DFT results

Compound & Space group & System & Theory & Remark & Result & experimental value \\
\hline
AlNO₄ & P3₂21 & - & SevenNet-l3i5 (machine-learned potential) & - & G_VRH 37.01 GPa; aggregate Young's modulus Y (VRH) 94.87 GPa; single-crystal elastic constant C11 102.1 GPa; single-crystal elastic constant C12 47.86 GPa; single-crystal elastic constant C13 51.42 GPa; single-crystal elastic constant C33 161.4 GPa & - \\
NbPI & P6̄m2 & at p = 2 GPa & rev-vdW-DF2 & - & computed VBM–CBM gap 0.00 eV & - \\
WNb & Cmmm & - & r²SCAN & - & mean atomic volume 16.8 Å^3/atom & - \\
MgPbS₂ & P3m1 & - & PBEsol & - & mean atomic volume 27.7 Å^3/atom & - \\
ordered Ge₀.₇₅Si₀.₂₅ & P6̄m2 & - & PBE & - & compression modulus 67 GPa & - \\
Rb5CuSe3 & P-62m & +3% biaxial strain in the (11-20) plane & r²SCAN & - & lowest optical phonon frequency at Γ (imaginary shown as negative) 20.95 cm-1 & - \\
CrLiNa₂F₇ & Ima2 & - & r²SCAN & - & highest spin magnetic moment among all atomic sites 1.980 Bohr magnetons & - \\
RuBi₂LaO₆ & R3 & - & PBE & - & electronic DOS in a window of about ±0.2 eV centered on the Fermi energy 0.505 states/eV per atom; near-E_F spin polarization -98.09 %; highest spin magnetic moment among all atomic sites 0.768 Bohr magnetons & - \\
MoW₂S₆ & - & 2D form & r²SCAN & - & electron effective mass 0.40 m_0 & - \\
Mn₂SrO₄ & C2/c & - & PBE & - & D_calc 4.595 g/cc; mean nearest-neighbour (NN) spacing 1.978 Å; unit-cell edge length a 6.889 Å; b 9.232 Å; cell length c 6.868 Å; conventional-cell β 120.1 degrees & - \\
ordered Cd₀.₅Zn₀.₅S & P4̄m2 & P222-type ordering & PBE & - & unit-cell edge length a 4.032 Å; cell length c 5.655 Å; D_calc 4.370 g/cc; mean nearest-neighbour (NN) spacing 2.422 Å & - \\
MnO₂ & P4₂nm & +2% biaxial strain in (001), no Poisson relaxation & PET-OMat-S+D3(BJ) (machine-learned potential) & - & strain energy 9.548 meV atom⁻¹; mean in-plane normal stress in the tension-positive convention 7.465 GPa & - \\
SrCd & Pm-3m & - & PBE & - & electronic DOS in a window of about ±0.2 eV centered on the Fermi energy 0.730 states/eV per atom; ⟨v_F⟩ 5.653 10⁵ m/s; G_VRH 14.41 GPa; aggregate Young's modulus Y (VRH) 36.09 GPa; single-crystal elastic constant C11 36.43 GPa; single-crystal elastic constant C12 18.19 GPa & - \\
AuAgHg2 & Pmm2 & -2.25% biaxial strain in the (001) plane, other dimensions held & PET-OMAD-S (machine-learned potential) & - & strain energy 13.60 meV atom⁻¹; mean in-plane normal stress in the tension-positive convention -5.594 GPa & - \\
GeSi2C2 & R3m & at 1.5 GPa & GFN1-xTB (tight binding) & doubtful: it relaxed to a cell whose proportions differ from the given one's by over 8% & electronic DOS in a window of about ±0.2 eV centered on the Fermi energy 0.323 states/eV per atom & - \\
Fe₂Li₂CS & P4mm & - & MACE-MPA-0 (machine-learned potential) & - & enthalpy of formation -0.33 eV/atom & - \\
In₂CaSbP & P6₃mc & - & LAK & doubtful: it includes the strain energy of another functional's geometry & enthalpy of formation -0.61 eV/atom & - \\
CdSnS2 & R3m & - & PET-OMAD-S+D3(BJ) (machine-learned potential) & - & compression modulus 33 GPa & - \\
ordered Al₀.₇₅In₀.₂₅N & Cm & - & r²SCAN & doubtful & directionally averaged hole effective mass (harmonic mean) 0.914 m_0 & - \\
Si8CGe7 & C2 & -0.75% biaxial strain in the (001) plane & r²SCAN & - & directionally averaged hole effective mass (harmonic mean) 0.225 m_0 & - \\
NiCo₂Fe & P4/mmm & - & EAM (force field) & - & mean atomic volume 11.2 Å^3/atom & - \\
Pd₃Ti₃GeSi₂ & P6̄2m & biaxially strained by -1.2% in the (0001) plane & PET-OMat-S (machine-learned potential) & - & strain energy 2.488 meV atom⁻¹; mean in-plane normal stress in the tension-positive convention -2.343 GPa & - \\
NbN & I41md & - & PBEsol & - & lowest optical phonon frequency at Γ (imaginary shown as negative) 223.0 cm-1 & - \\
HgPb₂H₆ & I4/mmm & - & PET-OMAD-S (machine-learned potential) & - & mean atomic volume 12.2 Å^3/atom & - \\
Ni₄Sc₃Si₄ & Immm & - & PBE & - & net magnetic moment μ 0.00 Bohr magnetons per atom & - \\
CrNbSi & P6̄2m & - & PBE & - & D_calc 6.814 g/cc; mean nearest-neighbour (NN) spacing 2.480 Å; unit-cell edge length a 6.638 Å; cell length c 3.314 Å; mean Cr-site bond distance (CN = 4) 2.441 Å & density 6.6 g/cm³ (Fe2P type, direct density measurement), a = 6.597, c = 3.354 Å (Fe2P type) \\
PbSnO2 & P4/nmm & - & vdW-DF-C09 & - & electron effective mass 0.27 m_0 & - \\
Ta₂ZrHfO₈ & P4̄m2 & - & MACE-MPA-0 (machine-learned potential) & - & mean atomic volume 11.1 Å^3/atom & - \\
C15 Pt₂Na & Fd3̄m & - & PET-OMat-S (machine-learned potential) & - & mean atomic volume 18.1 Å^3/atom & volume 17.45 Å³/atom (diffraction) \\
Ga₇BP₈ & Pm & - & PBEsol & doubtful & ε_s 12.5 & - \\
GaAgCoSb & Pmn2₁ & - & r²SCAN & - & computed VBM–CBM gap 0.00 eV & - \\
Sr2NF & R-3m & - & PET-MAD-S 1.6 (machine-learned potential) & - & compression modulus 57 GPa & - \\